Computed values

Task: estimate the r²SCAN result for TiZr2N in R-3m, no. 166.
Answer: total magnetic moment per atom 0.00 μB/atom

Task: estimate the HSE06 result for Ca3Ta2O8 in I41/a.
Answer: calculated minimum vertical gap between the valence and conduction bands 5.87 eV and calculated E_g^SOC 5.83 eV

Q: What does r2SCAN+rVV10 give for the (001) surface plane of MnKAs in P4/nmm, no. 129?
A: The ionization potential is 1.63 eV.

Task: estimate the r²SCAN result for the (110) surface of CuTaO3 in C2/m.
Answer: surface energy 0.75 J/m^2

Task: estimate the r²SCAN result for the (110) surface plane of tetragonal thallium indium selenide in I4/mcm, no. 140.
Answer: ionization potential 4.75 eV

Task: estimate the r²SCAN result for GaCo6Mn5 in Cmmm, no. 65.
Answer: G 121 GPa and E 303 GPa

Q: What does r²SCAN give for CoMn3Si in P2_13, no. 198?
A: The ΔE_f is -0.28 eV/atom.

Q: What does r²SCAN give for the V_Se^{×} defect in Al5As3Se3 in Pmm2, no. 25 (Se-rich)?
A: The formation energy E_f is 2.74 eV.

Q: What does r²SCAN give for the (02-21) surface plane of CuRh3La2 in R-3m, no. 166?
A: The vacuum work function is 2.88 eV.

Task: estimate the r2SCAN+U result for Fe2Ca3Si4O14 in P2_1/c, no. 14.
Answer: total magnetic moment per atom 0.00 μB/atom

Q: What does r²SCAN give for Ir7ZnSr24O48 in P-1, no. 2?
A: The ΔE_f is -2.26 eV/atom.

Task: estimate the r²SCAN result for inverse Heusler RuMn2Si in F-43m, no. 216.
Answer: total magnetic moment per atom 0.50 μB/atom

Task: estimate the r2SCAN+rVV10 result for InAsSe in C2/m, no. 12.
Answer: B_0 32 GPa

Q: What does HSE06 give for lanarkite-type lead oxymolybdate?
A: The calculated minimum vertical gap between the valence and conduction bands is 3.99 eV.

Task: estimate the r²SCAN result for CeCu4Si3 in P4/mmm.
Answer: density ρ 6.48 g/cc, formation energy ΔE_cp relative to the most competing phases 52 meV atom⁻¹, cohesion energy 4.56 eV/atom and N(E_F) 0.52 per eV per atom

Experiment gives Lu2Sn2O7 (Fd-3m) a linear thermal expansion coefficient of 8.97 10⁻⁶/K (powder, 298 to 1273 K, high-temperature X-ray diffraction).
Task: estimate the r²SCAN result for pyrochlore lutetium stannate.
Answer: r2SCAN full-QHA average linear CTE at room temperature 9.8 ×10⁻⁶ K⁻¹ and proportion of the positive part of the thermal expansion coefficient α at room temperature cancelled by phonons with Grüneisen parameter γ < 0, from the r2SCAN functional 0.00 %